Crystal	Symmetry	System	measured	Functional	Result
ordered Sn₀.₅Ge₀.₂₅Si₀.₂₅	I-42d, tetragonal	-	-	r2SCAN meta-GGA	density 5.02 g/cm³; energy above competing phases 91 meV/atom; cohesive energy 3.68 eV/atom
CsNaO	R-3m, rhombohedral	-	-	rev-vdW-DF2	computed least direct gap 1.45 eV
Bi₅I₂La₁₀	Cm, monoclinic	-	-	r2SCAN meta-GGA	formation energy -1.1 eV per atom
CoHfW	Imma, orthorhombic	-	-	r2SCAN meta-GGA	computed band gap 0.0 eV
sodium iron trifluoride	Pnma, orthorhombic	-	-	r2SCAN+U	largest altermagnetic splitting 0.01 eV; mean altermagnetic splitting 0.003 eV; lead of the best altermagnetic order over the best other 3.4 meV per magnetic atom
fluorite-type barium fluoride	-	-	-	PBEsol ΔSCF, scaled to measurement	energy of Ce³⁺'s lowest 4f-5d absorption 4.19 eV; energy of Ce³⁺'s 5d-4f emission 4.10 eV
CaLu2MgO5	Cmcm	-	-	DFT (PBE)	magnetic moment 0.0 μB per atom
CoRbTe₂	P-1, triclinic	-	-	r2SCAN+rVV10	formation energy -0.5 eV per atom
N₂SeZr₂(0001) surface	P-3m1, trigonal	against: water	-	band alignment in DD-RSH-CAM (as a correction to r2SCAN)	margin for making hydrogen at pH 7 by DD-RSH-CAM -0.32 eV; margin for making oxygen at pH 7 by DD-RSH-CAM 0.27 eV; limiting margin for splitting neutral water by DD-RSH-CAM -0.32 eV
Sc3Hf8Cu8	I4/mmm	-	-	r2SCAN meta-GGA	formation energy -0.2 eV per atom
CaMnPF	P4/nmm	-	-	r2SCAN meta-GGA	computed band gap 0.8 eV
CoFe₃Mo₄O₁₆	Cm, monoclinic	-	-	r2SCAN+U	density 4.37 g/cm³; energy above competing phases 17 meV/atom
B₃ReU	P6₃/mmc, hexagonal	-	-	DFT (PBE)	formation energy -0.6 eV per atom
PbSr	Cmcm, orthorhombic	-	-	r2SCAN meta-GGA	formation energy -0.7 eV per atom
manganese(III) fluoride	Cmmm, orthorhombic	-	MnF3 (triclinic, distorted rhombohedral, P-1): density 3.66 g/cm³ (powder, X-ray diffraction)	r2SCAN+U	density 3.08 g/cm³; energy above competing phases 69 meV/atom; states at Fermi level 0.16 per eV per atom
Al3C2N3	R3m	-	-	DFT (PBE)	volume 9 Å³ per atom
Cl₂PdTe	P-1, triclinic	-	-	r2SCAN+rVV10	formation energy -0.7 eV per atom
chalcopyrite MgSb₂Sn	-	-	-	DFT (PBE)	magnetic moment 0.0 μB per atom
Cl₆H₄N₂Si₃	P1, triclinic	-	-	r2SCAN+D4	volume 20 Å³ per atom
F₇NiRh	P-1, triclinic	-	-	r2SCAN+U	formation energy -1.8 eV per atom
BiCuOI2	P4/nmm	-	-	r2SCAN+rVV10	density 7.17 g/cm³; energy above competing phases 12 meV/atom; cohesive energy 3.21 eV/atom
Cr2MnSi6	Immm	-	-	DFT (PBE)	formation energy -0.3 eV per atom
BaK₂PtSe₅	P2₁/m, monoclinic	-	-	r2SCAN+rVV10	volume 28 Å³ per atom
C₃Li₅NaO₉	P1, triclinic	-	-	HSE06 hybrid DFT	computed band gap 6.9 eV
FLi₃O	R-3m, rhombohedral	-	-	HSE06 hybrid DFT	computed band gap 6.7 eV
NaBF4	I-4	-	-	DFT (PBE)	bulk modulus 3 GPa
Ba2CdWO6	I4/m	-	-	HSE06 hybrid DFT	computed least direct gap 4.84 eV; computed band gap with spin-orbit coupling 4.59 eV; density 7.61 g/cm³; energy above competing phases -29 meV/atom
Li₄S₃Sn	R-3m, rhombohedral	-	-	r2SCAN, harmonic	lowest optical phonon at Γ (negative if imaginary) by r2SCAN 44 cm⁻¹; highest phonon at Γ without the LO shift by r2SCAN 430 cm⁻¹; lowest phonon among the waves that double the cell (negative if imaginary) by r2SCAN -29 cm⁻¹; most imaginary phonon (negative, or 0 if there is none) by r2SCAN -29 cm⁻¹; top of the phonon spectrum by r2SCAN 470 cm⁻¹
rutile manganese dioxide	-	double counting: following, kelvin: 600	-	PBEsol+DMFT at 600 K	magnetic ions' share of the states at the poorer edge of that gap 58 %
BaLu₂O₅Zn	Pnma, orthorhombic	-	-	HSE06 hybrid DFT	magnetic moment 0.0 μB per atom
Ti2MnCo2Sb3	P3m1	-	-	r2SCAN meta-GGA	formation energy -0.5 eV per atom
ZrCdAl2	P4/mmm	-	-	r2SCAN meta-GGA	volume 18 Å³ per atom